First-principles data

With r²SCAN, we obtain for AlBa<sub>3</sub>LaO<sub>8</sub>Ti in #7 a compression modulus of 84 GPa.

Calculations on AlCrP2O2N4 in P21/m with r²SCAN yield a compression modulus of 244 GPa.

With r²SCAN, we obtain for Ni2MnS3 in P-3m1 a compression modulus of 100 GPa.

Calculations on GaKTe<sub>2</sub> in #15 with r2SCAN+rVV10 yield a compression modulus of 23 GPa.

Calculations on As2Te2Se in P21/c with r2SCAN+rVV10 yield a compression modulus of 21 GPa.

With r2SCAN+rVV10, we obtain for CdK<sub>2</sub>Se<sub>4</sub>Si in #29 a compression modulus of 25 GPa.

With PBEsol, we obtain for N<sub>5</sub>Ti<sub>3</sub> in #123 a compression modulus of 206 GPa.

Calculations on GaPSZn in #156 with r²SCAN yield a compression modulus of 82 GPa.

With r²SCAN, we obtain for Ba2SnSbO6 in Fm-3m a compression modulus of 147 GPa.

Calculations on AlCoO<sub>3</sub> in #148 with r²SCAN yield a compression modulus of 263 GPa.

With r2SCAN+rVV10, we obtain for CaGeTe2 in R-3m a compression modulus of 47 GPa.

Experimentally, O6V2Zn (C2/m) has a bulk modulus of 129 GPa (monoclinic ambient phase, 300 K, high-pressure synchrotron powder XRD). With r2SCAN+U, we obtain for brannerite-type O<sub>6</sub>V<sub>2</sub>Zn a compression modulus of 62 GPa.